Benchmark for Cr2B3 (Cmcm)

### Density
| source | value | notes |
|---|---|---|
| LDA | 6.07 g/cm³ | calculated |
| r²SCAN | 5.69 g/cm³ | calculated |
| GGA-PBE | 5.78 g/cm³ | calculated |
| GGA-PBEsol | 5.93 g/cm³ | calculated |
| experiment | 5.6 g/cm³ | theoretical density |

### Volume
| source | value | notes |
|---|---|---|
| BEEF-vdW | 7.839 Å³/atom | calculated |
| GGA-PBEsol | 7.65 Å³/atom | calculated |
| r²SCAN | 7.96 Å³/atom | calculated |
| GGA-PBE | 7.84 Å³/atom | calculated |
| MACE-MPA-0 (machine-learned potential) | 7.78 Å³/atom | calculated |
| PET-OMat-S (machine-learned potential) | 7.876 Å³/atom | calculated |
| r2SCAN+rVV10 | 7.685 Å³/atom | calculated |
| SevenNet-l3i5 (machine-learned potential) | 7.865 Å³/atom | calculated |
| HSE | 7.582 Å³/atom | calculated |
| LDA | 7.47 Å³/atom | calculated |
| optB86b-vdW | 7.809 Å³/atom | calculated |
| experiment | 8.10 Å³/atom | diffraction |